Simulation summary

MgZnMn$_{2}$O$_{4}$ (Pm) by r²SCAN+U → crystallographic density D$_{x}$ 4.36 g/cc
Tl4Cu3F12 (P-1) by PBE → magnetic moment 0.05 μB/atom
CuIrS$_{4}$ (P2$_{1}$/c) by r²SCAN+rVV10 → atomic volume 15.6 Å^3/atom
As$_{2}$Se$_{2}$S (Pmn2$_{1}$) by HSE06+D3 → magnetic moment 0.00 μB/atom
AlVO$_{4}$ (aluminium orthovanadate) (I$\bar{4}$) by r2SCAN → enthalpy of formation -2.83 eV/atom
AlF$_{3}$ (aluminium trifluoride) (P6/mmm) by r2SCAN → atomic volume 12.6 Å^3/atom; vs experiment: AlF3 (R-3c): volume 10.92 Å³/atom (diffraction)
CoSi$_{2}$O$_{5}$ (Cccm) by r²SCAN+U → energy above the convex hull of competing phases 35 meV atom⁻¹
Cs2TlGdTe4 (I-42m) by r²SCAN+rVV10 → atomic volume 40.1 Å^3/atom